compound  symmetry  case  functional  remark  result  experiment
potassium nickel aluminum oxide KNi<sub>2</sub>AlO<sub>6</sub>  R-3, rhombohedral  -  r²SCAN+U  -  volume 12.9 Å³/atom  -
ZrRuB  Pmma  -  r2SCAN  -  formation energy -0.77 eV/atom  -
lautite (CuAsS)  Pnma  (301) surface  r2SCAN  -  work function 5.07 eV  -
CeThO4  I41/amd  ion: Cu, by: interstitial, directions: 1  r²SCAN (on a learned potential's structures, which DFT didn't relax again where its forces were small, with any size correction from that potential's own relaxations)  -  migration barrier for interstitial Cu along the easiest path 1.88 eV  -
YCdAsSe  P-3, trigonal  -  r²SCAN+rVV10  -  volume 26.1 Å³/atom  -
MnWSb<sub>7</sub>(BF<sub>4</sub>)<sub>7</sub>F<sub>36</sub>  Cmm2, orthorhombic  -  r²SCAN+rVV10  the magnetic order is undecided  largest atomic moment 3.67 μB; magnetisation 0.06 T; lead of parallel spins over the best other order 0.0 meV per magnetic atom  -
KYbP2O7·2H2O  P21/c  -  r2SCAN  -  density 3.51 g/cm³; energy above competing phases 17 meV/atom; cohesive energy 4.80 eV/atom  -
aluminum oxide Al<sub>2</sub>O<sub>3</sub>  P-3m1, trigonal  NM calculation  r²SCAN+rVV10  -  calculated least direct gap 3.08 eV  Al2O3 (R-3c): band gap = 8.8 eV
lanthanum manganese iron oxide LaMn<sub>3</sub>Fe<sub>4</sub>O<sub>12</sub>  Im-3, cubic  -  a learned potential, on slabs that it relaxed and DFT didn't  -  mean surface energy of the equilibrium shape, from slabs that a learned potential relaxed and DFT didn't 1.60 J/m²; share of the equilibrium shape on its main form of face, from slabs that a learned potential relaxed and DFT didn't 49 %; flatness of the equilibrium shape, from slabs that a learned potential relaxed and DFT didn't 1; elongation of the equilibrium shape, from slabs that a learned potential relaxed and DFT didn't 1; sphericity of the equilibrium shape, from slabs that a learned potential relaxed and DFT didn't 0.97  -
tungsten cobalt boride W<sub>3</sub>CoB<sub>3</sub>  Cmcm, orthorhombic  -  revTPSS  -  formation energy -0.52 eV/atom  -
Hf-W compound HfW<sub>7</sub>  Im-3m, cubic  -  PBEsol  -  formation energy 0.00 eV/atom  -
Sr<sub>2</sub>Ca<sub>5</sub>Zn<sub>2</sub>As<sub>2</sub>Se<sub>6</sub>  P3m1, trigonal  -  r²SCAN+rVV10  -  density 4.30 g/cm³; energy above competing phases 141 meV/atom; cohesive energy 4.15 eV/atom; states at Fermi level 0.20 per eV per atom  -